| compound | space group | case | measured | theory | remark | result |
|---|---|---|---|---|---|---|
| RhKCs2Cl6 | Fm-3m | - | - | HSE06 | - | theoretical max. energy gap near EF 3.420 eV; theoretical energy separation between the highest filled and lowest empty states 3.420 eV |
| ordered AlP0.25As0.75 | Pm | - | - | DD-RSH-CAM | - | theoretical max. energy gap near EF 2.364 eV; theoretical energy separation between the highest filled and lowest empty states 2.364 eV |
| SnPb5S5Te | P3m1 | neutral tin antisite on the lead site (SnPb) (site 5 of 5), 36-atom simulation cell | - | HSE06 | - | theoretical max. energy gap near EF 0.315 eV; theoretical energy separation between the highest filled and lowest empty states 0.315 eV |
| Bi2SrS4 | R-3m | antimony at the bismuth position (SbBi), site fraction 1/8 | - | r²SCAN+rVV10 | - | theoretical max. energy gap near EF 1.308 eV; theoretical energy separation between the highest filled and lowest empty states 1.308 eV |
| Sn2Zn3CdO8 | R-3m | neutral cadmium antisite on the tin site (CdSn), 28-atom simulation cell | - | HSE06 | - | theoretical max. energy gap near EF 0.750 eV; theoretical energy separation between the highest filled and lowest empty states 0.731 eV; total spin magnetic moment of the cell 2 μ_B; max. atomic spin moment ms 0.486 μ_B |
| ordered ZnS0.75Te0.25 | Cm | neutral tellurium vacancy defect (VTe) (site 1 of 2), 32-atom simulation cell | - | B3PW91 | - | theoretical max. energy gap near EF 2.284 eV; theoretical energy separation between the highest filled and lowest empty states 2.284 eV |
| TaSr3NaO6 | R-3c | neutral tantalum antisite on the sodium site (TaNa), 44-atom simulation cell | - | DSH | - | theoretical max. energy gap near EF 3.672 eV; theoretical energy separation between the highest filled and lowest empty states 2.353 eV; total spin magnetic moment of the cell 2 μ_B; max. atomic spin moment ms 0.841 μ_B |
| Be3Sr3LiB3O9F4 | R3m | chlorine at the fluorine position (ClF) (3-fold site), site fraction 1/8 | - | WC | - | theoretical max. energy gap near EF 4.873 eV; theoretical energy separation between the highest filled and lowest empty states 4.873 eV |
| wolframite-type MoMgO4 | - | tellurium at the molybdenum position (TeMo), site fraction 1/4 | MoMgO4 (C2/m): optical gap 4.97 eV (the energy at which the edge's Urbach tails converge, from 100 to 500 K, by optical absorption, on a single crystal) | HSE06 | - | theoretical max. energy gap near EF 4.141 eV; theoretical energy separation between the highest filled and lowest empty states 4.141 eV |
| Mo3WS4Te4 | Cm | - | - | HSE06 | - | theoretical max. energy gap near EF 1.018 eV; theoretical energy separation between the highest filled and lowest empty states 1.018 eV |
| CrNaK2H6 | Fm-3m | neutral chromium self-interstitial (Cr_{i}), 30-atom simulation cell | - | HSE06 | doubtful: the cell, or its vacuum, may be too small for this result | theoretical max. energy gap near EF 0.360 eV; theoretical energy separation between the highest filled and lowest empty states 0.000 eV; total spin magnetic moment of the cell 15 μ_B |
| Zn5Mg3S5Se3 | Pm | lithium at the zinc position (LiZn) (site 4 of 5), site fraction 1/10 | - | BLYP | - | theoretical max. energy gap near EF 2.140 eV; theoretical energy separation between the highest filled and lowest empty states 0.000 eV |
| LaSb5O12 | R-3m | Pb substituting for Sb (6-fold site), 1 in 10 | - | HISS | - | theoretical max. energy gap near EF 3.919 eV; theoretical energy separation between the highest filled and lowest empty states 0.000 eV; total spin magnetic moment of the cell 1 μ_B; max. atomic spin moment ms 0.099 μ_B |
| MoW3S3Se5 | P3m1 | - | - | r²SCAN+D3(BJ) | - | theoretical max. energy gap near EF 0.503 eV; theoretical energy separation between the highest filled and lowest empty states 0.503 eV |
| orthorhombic MgSiN2 | Pna21 | rhenium at the magnesium position (ReMg), 12.5% Re doping | undoped MgSiN2 (Pna21): band gap 5.6 eV (X-ray emission and absorption) | HSE06 | - | theoretical max. energy gap near EF 2.073 eV; theoretical energy separation between the highest filled and lowest empty states 1.707 eV; total spin magnetic moment of the cell 1 μ_B |
| CaHe2ZrF6 | Fm-3m | neutral helium vacancy defect (VHe), 40-atom simulation cell | - | B1WC | - | theoretical max. energy gap near EF 8.886 eV; theoretical energy separation between the highest filled and lowest empty states 8.886 eV |
| PbNiNa2O4 | P2/m | neutral lead antisite on the nickel site (PbNi), 32-atom simulation cell | - | HSE06 | - | theoretical max. energy gap near EF 1.034 eV; theoretical energy separation between the highest filled and lowest empty states 1.034 eV; total spin magnetic moment of the cell 6 μ_B; max. atomic spin moment ms 1.740 μ_B |
| Al5PSb4 | Cm | - | - | M11-L | - | theoretical max. energy gap near EF 1.534 eV; theoretical energy separation between the highest filled and lowest empty states 1.534 eV |
| PdNa2H4 | I4/mmm | neutral oxygen interstitial (O_{i}), 28-atom simulation cell | - | HSE06 | - | theoretical max. energy gap near EF 3.494 eV; theoretical energy separation between the highest filled and lowest empty states 3.494 eV |
| chalcopyrite MgSiAs2 | I-42d | Cu substituting for Si, 1 in 10 | undoped MgSiAs2 (I-42d): optical gap 1.83 eV (at an unstated temperature) | r²SCAN+rVV10 | - | theoretical max. energy gap near EF 1.044 eV; theoretical energy separation between the highest filled and lowest empty states 0.000 eV |
| scheelite-type SrMoO4 | I41/a | - | - | HSE06 | - | theoretical max. energy gap near EF 5.220 eV; theoretical energy separation between the highest filled and lowest empty states 5.220 eV |
| Zn5SSe3Te | Cm | neutral fluorine interstitial (F_{i}), 30-atom simulation cell | - | HSE06 | - | theoretical max. energy gap near EF 1.577 eV; theoretical energy separation between the highest filled and lowest empty states 0.000 eV |
| MgZn5O6 | C2/m | neutral O vacancy (next to 6 Zn), 36-atom cell | - | TM | - | theoretical max. energy gap near EF 1.365 eV; theoretical energy separation between the highest filled and lowest empty states 1.365 eV |
| Ruddlesden-Popper ZrBa2O4 | I4/mmm | scandium at the barium position (ScBa), site fraction 1/10 | - | HSE06 | - | theoretical max. energy gap near EF 4.589 eV; theoretical energy separation between the highest filled and lowest empty states 0.000 eV |
| CaCrF5 | C2/m | - | - | DD-r²SCANH | - | theoretical max. energy gap near EF 9.382 eV; theoretical energy separation between the highest filled and lowest empty states 9.382 eV; max. atomic spin moment ms 2.890 μ_B |
| AgCu2PS4 | Pmn21 | Pb substituting for Cu, 1 in 8 | - | HSE06 | doubtful | theoretical max. energy gap near EF 0.820 eV |
| SbSeO | - | lead at the antimony position (PbSb) in a sheet, site fraction 1/10 | - | HSE06 | - | theoretical max. energy gap near EF 1.766 eV; theoretical energy separation between the highest filled and lowest empty states 0.000 eV |
| LiNbO3-type ZnGeO3 | R3c | - | - | HSE06 | - | theoretical max. energy gap near EF 3.714 eV; theoretical energy separation between the highest filled and lowest empty states 3.714 eV |
| ordered ZnS0.25Se0.75 | P-4m2 | - | - | HSE06 | - | theoretical max. energy gap near EF 2.584 eV; theoretical energy separation between the highest filled and lowest empty states 2.584 eV |
| B2 BaTe | - | - | - | TPSS | - | theoretical max. energy gap near EF 0.862 eV; theoretical energy separation between the highest filled and lowest empty states 0.862 eV |
| InGa5P3As3 | Pmm2 | Ge substituting for As (site 1 of 2), 1 in 6 | - | HSE06 | - | theoretical max. energy gap near EF 1.025 eV; theoretical energy separation between the highest filled and lowest empty states 0.000 eV |
| GaP | - | sodium at the gallium position (NaGa), 25% Na doping | GaP (F-43m): band gap 2.24 eV (p-type) | HSE06 | - | theoretical max. energy gap near EF 1.425 eV; theoretical energy separation between the highest filled and lowest empty states 1.425 eV |